Calculated properties

zinc-blende SiGe(110), 9.8 Å slab, dangling bonds saturated with H by PW91+SOC → conduction band minimum below the vacuum level 3.47 eV
γ-CuCl(110), film thickness 16.8 Å by PBE+D3 (remark: doubtful: the cells may differ in a second way, such as a distortion that only some of them made, so their differences needn't come from the stated change) → conduction band minimum below the vacuum level 3.94 eV
Li2TiF6 [P42/mnm] by PBE → mean atomic volume 11.2 Å3/atom; vs expt.: volume 10.64 Å³/atom (diffraction)
Bi4SeS [P-3m1, #164], substitutional Te on the S site (Te_S), 1/6 substitution by PBE+D3 → density of states N(E) averaged over approximately EF ± 0.4 eV 0.428 states/eV per atom
CuPdSiGe3 [R3m, #160] by PBE (remark: doubtful: the cell and its end members may not have kept one structure) → energy relative to the composition-weighted average of PdCuSi4 and PdCuGe4 in their R-3m forms 17.95 meV atom⁻¹
CuAl, (11-20) slab, roughly 8 Å in thickness, outermost Al sites occupied by Sn by r2SCAN (remark: doubtful) → density of states N(E) averaged over approximately EF ± 0.2 eV 0.322 states/eV per atom
Ga4N3Cl3 [Cm], sheet, 1 layer by PBE+D3(BJ) → formation energy per atom -0.56 eV atom⁻¹
RbCsSe(100) [P4/nmm, #129], film thickness 8.6 Å by PBEsol → surface energy γ 0.22 J m⁻²
olivine-type SnMg2S4 by PBE → computed max. energy gap near EF 2.097 eV, computed energy separation between the highest filled and lowest empty states 2.097 eV; vs expt.: band gap 2.05 eV (orthorhombic, approximate)
Al2Co(001) [P2/m, #10], film thickness 12.7 Å by PBE → density of states N(E) averaged over approximately EF ± 0.2 eV 0.592 states/eV per atom
InGaN2 [Cm], (010) surface, 5.0 Å film by r2SCAN+D3(BJ) (remark: doubtful: it includes the strain energy of another functional's geometry) → surface energy γ 1.87 J m⁻²
ZnSn3O4 [Pmm2, #25] by MACE-MPA-0+D3(BJ) (machine-learned potential) → mean atomic volume 18.0 Å3/atom
TaW [Cmme], (110) surface, 6.6 Å film by PBEsol → surface energy γ 3.55 J m⁻²
Al3Zn2 [P-1, #2] by PBE → density of states N(E) averaged over approximately EF ± 0.4 eV 0.346 states/eV per atom
Ag4SeTe(010) [Pc, #7], film thickness 4.3 Å by r2SCAN → surface energy γ 0.33 J m⁻²
CuCoSi4(11-20) [R-3m, #166], film thickness 7.8 Å by PBEsol (remark: doubtful: it includes the strain energy of another functional's geometry) → surface energy γ 1.45 J m⁻²
GaInSe2 [P6_3mc, #186], nanosheet, 1L by HSE06@PBE (remark: doubtful) → E_vac − E_VBM 6.31 eV
MnP-type PtGe(100) [Pnma, #62], film thickness 8.7 Å by PBEsol (remark: doubtful: it includes the strain energy of another functional's geometry) → surface energy γ 1.61 J m⁻²
2H-AlP(10-10), film thickness 6.6 Å by LDA → mean NN distance 2.293 Å, slab thickness between the outermost nuclei 4.839 Å, shortest interatomic distance 2.254 Å
GeSi3 [Imm2, #44] by PBEsol → computed minimum direct band gap 0.508 eV
AlGa2As3 [P2_1, #4], substitutional Si on the As site (Si_As) (next to 3 Al and 1 Ga), 1/12 substitution by LDA → computed max. energy gap near EF 0.550 eV, computed energy separation between the highest filled and lowest empty states 0.000 eV
GeTe, (100) slab, thickness: approx. 12 Å by LDA → E_vac − E_VBM 4.45 eV
VFeLuO4 [R3m, #160], neutral O-site vacancy (v_O) (next to 3 Lu and 1 V), simulation box of 28 atoms by PBE (remark: doubtful) → density of states N(E) averaged over approximately EF ± 0.4 eV 0.746 states/eV per atom
cristobalite-type BPO4 [I-4], neutral P vacancy, 48-atom cell, from the pure elements by PBE+D3(BJ) (remark: doubtful: it includes the strain energy of another functional's geometry) → formation energy 15.34 eV
Al4GaP5 [Cm, #8], substitutional Si on the P site (Si_P) (site 3 of 5), 1/15 substitution by PBEsol → ΔE_sub 2.40 eV
B33 NiZr(010) [Cmcm, #63], film thickness 19.7 Å by LDA (remark: doubtful: it includes the strain energy of another functional's geometry) → surface energy γ 1.91 J m⁻²
AuO2(001) [I4_1/amd, #141], film thickness 7.1 Å by r2SCAN (remark: doubtful: it includes the strain energy of another functional's geometry) → surface energy γ 1.55 J m⁻²
Cd2SbTaAs4 [Pmm2] by PBEsol → a-axis lattice constant 4.200 Å, unit cell dimension b 8.869 Å, c lattice constant 5.952 Å
AlGa2Sb3(110) [C222_1, #20], film thickness 11.6 Å by PBEsol → E_vac − E_VBM 4.60 eV
CrS2(110) [I-42d, #122], film thickness 9.0 Å by vdW-DF-cx → magnetic moment 0.67 μB/atom
BaRhAgAs2 [I-4m2], (100) surface, 6.7 Å film by PET-MAD-S 1.6 (machine-learned potential) → surface energy γ 0.68 J m⁻²
rutile TiO2(110), film thickness 6.5 Å by PBEsol → mean NN distance 1.850 Å, slab thickness between the outermost nuclei 5.981 Å, shortest interatomic distance 1.774 Å